| Crystal | Space group | System | Method | Remark | Result | expt. |
|---|---|---|---|---|---|---|
| Hf2ZrTiO8 | Pmm2 | at 4.5 GPa | GGA-PBEsol | doubtful | CBM effective mass 2.05 m_e | - |
| TiMoCo₄ | F4̄3m, cubic | - | MACE-MPA-0 (machine-learned potential) | - | GH 61.42 GPa; Hill-averaged Young's modulus 164.9 GPa; C11 243.3 GPa; C12 140.4 GPa; C44 69.16 GPa | - |
| K2TaBiO6 | P4/mmm | - | PET-MAD-S 1.6 (machine-learned potential) | - | lowest ω_opt(Γ) (< 0 if imaginary) -153.9 cm-1 | - |
| MnFe₂Ni₂ | I4mm, tetragonal | ε_[001] = +2%, uniaxial | GGA-PBE | doubtful | net magnetization 0.67 μB per atom | - |
| Fe₃Ni | Pm3̄m, cubic | in the unit cell of Fe₃Pt | GGA-PBE | doubtful | net magnetization 2.25 μB per atom | - |
| AlInO₃ | R3̄, rhombohedral | - | r²SCAN | - | hole conductivity effective mass (directional harmonic mean) 2.197 m_e | - |
| HfVO₄ | Pc, monoclinic | - | SevenNet-0 (machine-learned potential) | without LO-TO splitting | highest optical phonon frequency at Γ 687 cm-1 | - |
| PbSiCSn | Pmm2 | - | rSCAN | doubtful | mean magnitude of the group velocity on the Fermi surface 7.937 10⁵ m/s | - |
| MnWO₄ | P2/c, monoclinic | biaxial ε∥ = +3%, (100) plane | r²SCAN+rVV10 | - | hole conductivity effective mass (directional harmonic mean) 1.056 m_e; maximum atom-resolved spin moment 4.464 μB | MnWO4 (P2/c): ordered moment 4.6 μB (for Mn, at a low temperature, by neutron powder diffraction, on a polycrystal) |
| Pb₃SnSe₄ | P4/mmm, tetragonal | uniaxial strain ∥ [110]: +2.4%, transverse dimensions constant | HSE | doubtful: it includes the strain energy of another functional's geometry | strain energy 10.17 meV atom⁻¹ | - |
| WSiC₂ | P3m1, trigonal | biaxial ε∥ = -3%, (0001) plane | SevenNet-0 (machine-learned potential) | - | mean atomic volume 11.2 Å3/atom | - |
| buetschliite (K₂CaC₂O₆) | - | -1.5% biaxial strain in (0001), no Poisson relaxation | SCAN | - | CBM effective mass 0.81 m_e | - |